Calculated properties

Cs (space group Im-3m); PBE0; magnetic moment per atom: 0.0 Bohr magnetons per atom
rhodochrosite (MnCO3); r²SCANh (remark: in its own antiferromagnetic order); magnetic moment per atom: 0.0 Bohr magnetons per atom
Co2FeSi (space group Fm-3m, No. 225); HSE06; magnetic moment per atom: 1.5 Bohr magnetons per atom; vs expt.: saturation moment per atom = 1.48 μB (1.8 K, SQUID magnetometry)
hexagonal Fe2P; rev-vdW-DF2; magnetic moment per atom: 1.0 Bohr magnetons per atom; vs expt.: saturation moment per atom = 0.98 μB (single crystal, 4.2 K, magnetization along the principal axes)